Simulation summary

compound, symmetry, system, method, remark, result, measured
SnGeSi2O8, "Imm2, no. 44", uniaxial strain ∥ [010]: +0.5%, PBEsol, -, electron effective mass 0.30 m_e, -
AuTe2I, "Pmma, no. 51", -, LAK, -, volume 34.4 Å³/atom, volume = 30.24 Å³/atom (diffraction)
Ta2PdS6, "C2/m, no. 12", uniaxial strain ∥ [010]: +3%, PBE+D3(BJ), -, volume 19.0 Å³/atom, unstrained Ta2PdS6 (C2/m): volume = 19.25 Å³/atom (diffraction)
niobium monocarbide, "F-43m, no. 216", -, PBEsol, -, volume 13.8 Å³/atom, NbC (Fm-3m): volume = 11.16 Å³/atom (diffraction)
Nb3Pt3SnGeSi2, "Pm, no. 6", -, rev-vdW-DF2, -, volume 17.5 Å³/atom, -
potassium hexachlorotitanate, "P2_1/c, no. 14", -, r2SCAN, doubtful, electron effective mass 2.93 m_e, -
orthorhombic perovskite strontium hafnate, "Pnma, no. 62", -, PET-OMat-S (machine-learned potential), -, volume 13.9 Å³/atom, -
Zr2Al, "I4/mcm, no. 140", -, CHGNet 0.3.0 (machine-learned potential), -, volume 21.1 Å³/atom, -